Computed values

formula, space group, method, remark, result, measured
FeBi2Ba3O9, P-3m1, r2SCAN+U, -, abs(m_spin) on Fe (SOC) 3.90 μB, -
ordered Hf0.5Ti0.5Rh3, P4/mmm, r2SCAN, "metallic, and in good metals electrons carry most of the heat", "κe (Wiedemann–Franz, 300 K) 53 W m⁻¹ K⁻¹; B/G 1.91; vl 5.88 km s⁻¹; transverse elastic wave velocity vt 3.27 km s⁻¹; average acoustic velocity 3.64 km s⁻¹; Debye temp. 444 K; theoretical minimum κL 1.2 W m⁻¹ K⁻¹", -
BiInLa4O, Cmcm, r2SCAN+rVV10, -, total spin moment (SOC included) 1.49 μB per formula unit, -
KPdPaTe3, Cmcm, r2SCAN+rVV10, -, average Bader volume per K atom 21.4 Å3; average Bader volume per Pd atom 22.3 Å3; average Bader volume per Pa atom 21.6 Å3; average Bader volume per Te atom 39.5 Å3, -
CoFe3La2, R-3m, r2SCAN, "metallic, and in good metals electrons carry most of the heat", B/G 2.91; vl 3.89 km s⁻¹; transverse elastic wave velocity vt 1.89 km s⁻¹; average acoustic velocity 2.12 km s⁻¹; Debye temp. 242 K; theoretical minimum κL 0.63 W m⁻¹ K⁻¹, -
Al12Ni7, P-1, r2SCAN, -, formation energy from the elements -0.5 eV per atom, -
VUCsO6, P21/c, r2SCAN, -, single-crystal elastic constant C46 -4.7 GPa, -
Zn3Mg2Sc, P-3m1, r2SCAN, -, unscreened free-carrier plasma energy ħω_p 4.80 eV; minimum unscreened ħω_p over polarizations 4.27 eV; lowest-energy plasmon 12.75 eV; localised surface plasmon Q factor (−ε1/ε2) for 633 nm light 0.46; opaque-surface solar absorptance α_sol 32 %; daylight transmission at 10 nm thickness 26 %, -
Bi2O3(SeO4), P1, r2SCAN, -, dNN(Se–O) 1.62 Å; dNN(Bi–O) 2.06 Å, -
CeAuAsO, P4/nmm, r2SCAN, -, maximum sphere-projected spin moment 0.33 μB, -
TiCr2La2BaO9, Cmmm, r2SCAN+U, -, hole mass along the a-axis 2.9 m_e; c-axis hole effective mass 4.9 m_e; hole effective mass along the b axis 6.3 m_e, -
CoWTi2, P4/mmm, r2SCAN, -, formation energy from the elements -0.2 eV per atom, -
HfV2Al4, I4/mmm, r2SCAN, -, atomic volume 16 Å³/atom, -
PaFrB2O6, Pmn21, r2SCAN shifted to the HSE06 gap, -, "refractive index along the a axis at 589 nm 1.70; refractive index along the b axis at 589 nm 1.72; n (E ∥ c, λ = 589 nm) 1.73", -
InRbSiTe4, P21/m, r2SCAN+rVV10, -, mean atoms-in-molecules (AIM) charge on Rb 0.82 e; mean atoms-in-molecules (AIM) charge on In 0.87 e; mean atoms-in-molecules (AIM) charge on Si 0.92 e; mean atoms-in-molecules (AIM) charge on Te -0.65 e, -
VMnTlF6, C2, r2SCAN+U shifted to the HSE06 gap, -, long-wavelength refractive index 1.55; high-frequency dielectric constant 2.39; refractive index n (λ = 589 nm) 1.56; birefringence Δn at long wavelengths 0.014; birefringence value (Δn) at λ = 589 nm 0.015; Abbe coefficient 45, -
Ni2Eu, Fd-3m, r2SCAN, -, volume-normalized absorption cross section of a small nanosphere in water (400–700 nm) 15 μm²/μm³; volume-normalized absorption cross section of a small nanosphere in water (700–1350 nm) 4.6 μm²/μm³, -
hcp xenon, -, r2SCAN+rVV10, -, effective mass of electrons 0.39 m_e, -
BiBa3As4, Immm, r2SCAN+rVV10, "metallic, and in good metals electrons carry most of the heat", B/G 2.13; vl 3.48 km s⁻¹; transverse elastic wave velocity vt 1.87 km s⁻¹; average acoustic velocity 2.09 km s⁻¹; Debye temp. 193 K; theoretical minimum κL 0.39 W m⁻¹ K⁻¹, -
C8H7N3, P21/c, r2SCAN+rVV10, -, mean atoms-in-molecules (AIM) charge on C 0.24 e; mean atoms-in-molecules (AIM) charge on H 0.14 e; mean atoms-in-molecules (AIM) charge on N -0.96 e, -
Fe3Co, P4/nmm, r2SCAN, -, interband imaginary permittivity ε″ at 0.5 eV 44; interband imaginary permittivity ε″ at 0.75 eV 28; interband imaginary permittivity ε″ at 1 eV 30; interband imaginary permittivity ε″ at 1.25 eV 23; interband imaginary permittivity ε″ at 1.5 eV 19; interband imaginary permittivity ε″ at 2 eV 17, -
Ca2Pd2Ga, C2/c, r2SCAN, "metallic, and in good metals electrons carry most of the heat", B/G 2.28; vl 4.37 km s⁻¹; transverse elastic wave velocity vt 2.30 km s⁻¹; average acoustic velocity 2.57 km s⁻¹; Debye temp. 276 K; theoretical minimum κL 0.65 W m⁻¹ K⁻¹, -
Ce4GePo3, I4/mmm, r2SCAN+rVV10, -, average Bader volume per Ce atom 24.5 Å3; average Bader volume per Ge atom 40.5 Å3; average Bader volume per Po atom 44.3 Å3, -
Ga3AuAg4, I4/mmm, r2SCAN, -, NN Ag–Ag separation 2.84 Å; dNN(Au–Ga) 2.84 Å; NN Ga–Ga separation 2.84 Å, -
r-BS, R-3m, HSE06, -, calculated band gap 3.0 eV, "band gap = 3.1 eV (rhombohedral layered r-BS, powder, 300 K, UV-visible absorption spectroscopy)"
IrRh2Mg8, C2/m, r2SCAN, -, partial DOS of Rh 4d states at EF per eV and Rh atom 0.28; partial DOS of Ir 5d states at EF per eV and Ir atom 0.34, -
TiCsPS5, P-1, r2SCAN+rVV10, -, energy spacing of the two uppermost valence bands 0.06 eV, -
FeSr2SbO6, I4/m, r2SCAN+U, -, Fe 3d orbital occupancy per atom 5.6; Fe 3d-band center vs. VBM (occupied states) -5.74 eV; Sb 5s orbital occupancy per atom 0.6; Sb 5s-band center vs. VBM (occupied states) -8.27 eV; Sb 5p orbital occupancy per atom 1.0; Sb 5p-band center vs. VBM (occupied states) -4.79 eV, -
glaserite-type V2YbK3O8, -, r2SCAN, -, theoretical density 3.85 g/cm^3, -
Al2Cu4Ba, I4/mcm, r2SCAN, -, formation energy from the elements -0.2 eV per atom, -
RuNiTi2Sb2, I-42d, r2SCAN, -, me* in the ab plane 0.93 m_e; electron effective mass along c 1.8 m_e, -
Rh2Y3, R-3, r2SCAN, -, modulus of rigidity (G) 23.2 GPa; elastic modulus (E) 63.4 GPa; ν 0.37; theoretical density 6.72 g/cm^3; bulk modulus (K) 80.3 GPa; universal elastic anisotropy (AU) 0.22, -